In experiments on Y3Al5O12 (Ia-3d), the band gap is 8.0 eV. YAG (Y3Al5O12) (space group Ia-3d) was studied in r²SCAN+rVV10, where its calculated largest gap near EF equals 5.065 eV and its calculated gap between the highest occupied and lowest unoccupied levels equals 5.065 eV.
Within DFT-r2SCAN, a neutral Al vacancy (next to 4 As) in Al6PAs5 (space group C222) (48-atom cell) is found to have a calculated largest gap near EF of 1.084 eV and a calculated gap between the highest occupied and lowest unoccupied levels of 0.322 eV.
As measured, undoped CaIn2O4 (Pnma) has a band gap of 3.2 eV (powder, approximate, RuO2-loaded photocatalyst). Within optB88-vdW, a neutral oxygen-site vacancy (V_O) (next to 2 Ca and 3 In) in CaIn2O4 (space group #63) (28-atom supercell) is found to have a calculated largest gap near EF of 0.834 eV and a calculated gap between the highest occupied and lowest unoccupied levels of 0.713 eV.
Substitutional phosphorus on the gallium site (P_Ga) in Ga2S2Te (space group #109) (1 of 12 replaced) was studied in DD-r²SCANH, where its calculated largest gap near EF equals 2.786 eV and its calculated gap between the highest occupied and lowest unoccupied levels equals 2.786 eV.
Within HISS, a neutral O vacancy (next to 1 Pd) in Ra2PdO3 (space group Immm) (30-atom cell) is found to have a calculated largest gap near EF of 1.753 eV and a calculated gap between the highest occupied and lowest unoccupied levels of 1.753 eV.
Within DFT-HSE06, RbNaTa2O6 (space group #123) is found to have a calculated largest gap near EF of 3.514 eV and a calculated gap between the highest occupied and lowest unoccupied levels of 3.514 eV.
Experiment gives undoped AgCl (Fm-3m) a band gap of 3.2 eV (indirect). A neutral chlorine-site vacancy (V_Cl) (site 1 of 3) in AgCl (space group #160) (24-atom supercell) was studied in DFT-HSE06, where its calculated largest gap near EF equals 2.546 eV and its calculated gap between the highest occupied and lowest unoccupied levels equals 0.000 eV.
TiCoCuSn (space group #216) was studied in DFT-HSE06, where its calculated largest gap near EF equals 0.312 eV and its calculated gap between the highest occupied and lowest unoccupied levels equals 0.312 eV.
In experiments on ZnGeP2 (I-42d), the band gap is 2.2 eV (chalcopyrite, 298 K). Within DFT-HSE06, chalcopyrite ZnGeP2 (space group #122) is found to have a calculated largest gap near EF of 1.898 eV and a calculated gap between the highest occupied and lowest unoccupied levels of 1.898 eV.
LaScGeO5 (space group #15) was studied in evGW0@PBEsol, where its calculated largest gap near EF equals 6.464 eV and its calculated gap between the highest occupied and lowest unoccupied levels equals 6.464 eV.
Substitutional gold on the magnesium site (Au_Mg) in Ca3MgO4 (space group #47) (1 of 4 replaced) was studied in TASK, where its calculated largest gap near EF equals 2.233 eV and its calculated gap between the highest occupied and lowest unoccupied levels equals 0.663 eV.
Substitutional phosphorus on the selenium site (P_Se) (next to 4 Mg) in Mg2HgZn2Se5 (space group #119) (1 of 25 replaced) was studied in PBE0 (remark: doubtful: the k-mesh, or the interpolation on it, may be too coarse), where its calculated largest gap near EF equals 1.688 eV.
Sn2Sb2Te5 (space group #164) was studied in PBE0, where its calculated largest gap near EF equals 0.980 eV and its calculated gap between the highest occupied and lowest unoccupied levels equals 0.980 eV.
A neutral selenium-site vacancy (V_Se) (site 1 of 3) in Ga8Se3S5 (space group #1) (32-atom supercell) was studied in HSE06+D3(BJ), where its calculated largest gap near EF equals 0.976 eV and its calculated gap between the highest occupied and lowest unoccupied levels equals 0.976 eV.
As measured, Rb2ZrCl4Br2 (alloy, Fm-3m) has an optical gap of 3.78 eV (optical band gap). Rb2ZrCl4Br2 (space group #87) was studied in GW (G0W0 from r²SCAN), where its calculated largest gap near EF equals 5.821 eV and its calculated gap between the highest occupied and lowest unoccupied levels equals 5.821 eV.
When undoped Sr2SnO4 (Cmce) is measured, the optical gap is 4.6 eV (roughly, at an unstated temperature, by optical absorption). Substitutional phosphorus on the tin site (P_Sn) in Sr2SnO4 (space group #138) (1 of 4 replaced) was studied in DD-r²SCANH, where its calculated largest gap near EF equals 3.121 eV and its calculated gap between the highest occupied and lowest unoccupied levels equals 0.000 eV.
LiBaSb (space group P63/mmc) was studied in rSCAN, where its calculated largest gap near EF equals 1.049 eV and its calculated gap between the highest occupied and lowest unoccupied levels equals 1.049 eV.
Within HISS, a neutral S vacancy (site 3 of 3) in Hf2Zr2S3Se5 (space group P1) (24-atom cell) is found to have a calculated largest gap near EF of 0.301 eV, a calculated gap between the highest occupied and lowest unoccupied levels of 0.000 eV, a total spin moment ms of the cell of 2 μ_B and a largest atomic spin magnetic moment of 0.413 μ_B.
Within DFT (LDA), Ge7S2Se2Te3 (space group #8) is found to have a calculated largest gap near EF of 0.347 eV and a calculated gap between the highest occupied and lowest unoccupied levels of 0.347 eV.
Substitutional lead on the antimony site (Pb_Sb) (site 2 of 3) in ScSb3Se3Te3 (space group #8) (1 of 9 replaced) was studied in DD-RSH-CAM, where its calculated largest gap near EF equals 0.458 eV and its calculated gap between the highest occupied and lowest unoccupied levels equals 0.000 eV.
Within DFT-HSE06, a neutral vanadium-site vacancy (v_V) in KVCl6 (space group #216) (32-atom supercell) (remark: doubtful) is found to have a calculated largest gap near EF of 1.053 eV.
Experimentally, undoped ZnSiAs2 (I-42d) has a band gap of 1.7 eV. Substitutional cobalt on the silicon site (Co_Si) in chalcopyrite ZnSiAs2 (1 of 10 replaced) was studied in DFT (LDA), where its calculated largest gap near EF equals 0.410 eV and its calculated gap between the highest occupied and lowest unoccupied levels equals 0.000 eV.
Within HSE06+D3(BJ), ZrTi4S10 (space group #164) is found to have a calculated largest gap near EF of 0.522 eV and a calculated gap between the highest occupied and lowest unoccupied levels of 0.522 eV.
Within DFT-PBEsol, Cs2AuBi (space group #63) is found to have a calculated largest gap near EF of 0.896 eV and a calculated gap between the highest occupied and lowest unoccupied levels of 0.896 eV.
When ZnO (P63mc) is measured, the band gap is 3.2 eV (wurtzite). ZnO was studied in DD-r²SCANH, where its calculated largest gap near EF equals 3.347 eV and its calculated gap between the highest occupied and lowest unoccupied levels equals 3.347 eV.
SrCaI4 (space group #10) was studied in DD-RSH-CAM, where its calculated largest gap near EF equals 5.785 eV and its calculated gap between the highest occupied and lowest unoccupied levels equals 5.785 eV.
Substitutional gold on the cadmium site (Au_Cd) (site 2 of 2) in Mg3Cd2HgS6 (space group #8) (1 of 6 replaced) was studied in DD-RSH-CAM, where its calculated largest gap near EF equals 1.519 eV, its total spin moment ms of the cell equals 1 μ_B and its largest atomic spin magnetic moment equals 0.310 μ_B.
Within B3PW91, K2Cu3Se4O12 (space group #2) (remark: doubtful) is found to have a calculated largest gap near EF of 3.205 eV.
Measurements on undoped AgAlTe2 (I-42d) find a band gap of 2.3 eV. Within DFT-HSE06, substitutional zirconium on the aluminum site (Zr_Al) in AgAlTe2 (space group #122) (1 of 10 replaced) is found to have a calculated largest gap near EF of 1.251 eV, a calculated gap between the highest occupied and lowest unoccupied levels of 1.251 eV, a total spin moment ms of the cell of 1 μ_B and a largest atomic spin magnetic moment of 0.671 μ_B.
A neutral potassium-site vacancy (V_K) (6-fold site) in K2SnSeTe (space group #2) (30-atom supercell) was studied in DFT-HSE06, where its calculated largest gap near EF equals 1.242 eV and its calculated gap between the highest occupied and lowest unoccupied levels equals 0.000 eV.
When Cu2O (Pn-3m) is measured, the band gap is 2.17 eV (cuprite, single crystal, 1.2 K, optical absorption). Within AM05, Cu2O (space group #224) is found to have a calculated largest gap near EF of 0.537 eV and a calculated gap between the highest occupied and lowest unoccupied levels of 0.537 eV.
CsPbInCl6 (space group #149) was studied in DFT-HSE06, where its calculated largest gap near EF equals 4.508 eV and its calculated gap between the highest occupied and lowest unoccupied levels equals 4.508 eV.